Computed values

At the MACE-MPA-0 (machine-learned potential) level, inverse Heusler CoFe2Ge shows a volume of 11.8 Å³/atom. At the MEAM (force field) level, Ni2Mn [I4_1/amd] shows a volume of 11.4 Å³/atom. According to r2SCAN, AuTaHf2 [P4/mmm] has a volume of 19.7 Å³/atom. According to r2SCAN, InNi2Co2Sb [P-6m2] (remark: not the ground state; doubtful) has a volume of 13.9 Å³/atom. According to SevenNet-l3i5 (machine-learned potential), Zn12CoMg [C2/m] has a volume of 15.1 Å³/atom. At the HSE06 level, TiZrSi2Te2 [P4mm] (remark: doubtful: it relaxed to a cell whose proportions differ from the given one's by over 8%) shows a volume of 21.7 Å³/atom. According to r2SCAN, MgNaCsO2 [C2/c] has a volume of 16.7 Å³/atom. At the r2SCAN level, CdPo [F-43m] shows a volume of 38.5 Å³/atom. Experiment gives CdPo (F-43m) a volume of 37.01 Å³/atom (diffraction). According to r2SCAN, Z-phase CrTaN has a volume of 11.0 Å³/atom. At the PBEsol level, HfSnO4 [Pnc2] shows a volume of 12.0 Å³/atom. At the PBEsol level, PdZrGe [Cmc2_1] shows a volume of 17.3 Å³/atom. According to MACE-MPA-0 (machine-learned potential), Pt2Mg3Ba2 [C2/m] has a volume of 27.0 Å³/atom. According to r2SCAN, HfRhAs [Pnma] has a volume of 16.2 Å³/atom. At the rev-vdW-DF2 level, BiNi2S [Pmma] shows a volume of 17.6 Å³/atom. At the rev-vdW-DF2 level, Hf3TiS2Se6 [C2] shows a volume of 23.4 Å³/atom. According to r2SCAN, Zn2Sn2P2BiSb [P1] has a volume of 27.1 Å³/atom. At the SevenNet-0 (machine-learned potential) level, Na4SeS3 [P3m1] shows a volume of 23.5 Å³/atom. At the r2SCAN level, Ti6Ga2O [Fm-3m] shows a volume of 14.7 Å³/atom. At the rigid-ion Morse (force field) level, BaCaO2 [Pnma] shows a volume of 17.6 Å³/atom. According to EAM (force field), Ag7Cu2 [C2/m] has a volume of 15.9 Å³/atom. At the r2SCAN level, Mg2SrH6 [P-31m] shows a volume of 12.9 Å³/atom. At the LDA level, CdHg3Te4 [Pc] shows a volume of 32.6 Å³/atom. At the PBEsol level, HfGa3 [Fmmm] shows a volume of 16.5 Å³/atom. In experiments on HfGa3 (I4/mmm), the volume is 17.01 Å³/atom (diffraction). According to r2SCAN, Sc3Pd2Al3Si [P-62m] has a volume of 17.5 Å³/atom. At the PET-OMat-S (machine-learned potential) level, Cu3CoPt2Ti2 [Pm] shows a volume of 13.6 Å³/atom. According to HSE06, NbHfAlO6 [P4_2nm] has a volume of 11.0 Å³/atom. According to PET-MAD-S 1.6 (machine-learned potential), CaGe3 [I4/mmm] has a volume of 20.9 Å³/atom. At the PET-MAD-S 1.6 (machine-learned potential) level, Al4PdSi [I4_1/amd] shows a volume of 17.4 Å³/atom. At the PET-OMAD-S (machine-learned potential) level, SnInAu6Sc8 [C2/m] shows a volume of 19.6 Å³/atom. According to PBEsol, NiRbCsCl5 [Imm2] has a volume of 29.9 Å³/atom. According to HSE06, NbTa3Ru4C6 [P1] has a volume of 11.6 Å³/atom. According to MACE-MPA-0 (machine-learned potential), ZnCdAs2O7 [P1] has a volume of 13.3 Å³/atom.